| formula | space group | system | method | result | experimental value |
|---|---|---|---|---|---|
| PbMo2O5(SeO3)2 | P-1, no. 2 | - | HSE | V/N 16 A^3/atom | volume = 14.79 Å³/atom (200 K, diffraction) |
| zinc molybdate (ZnMoO4) | C2/m, no. 12 | (110)-oriented surface | r²SCAN | surface formation energy 0.2 J/m² | - |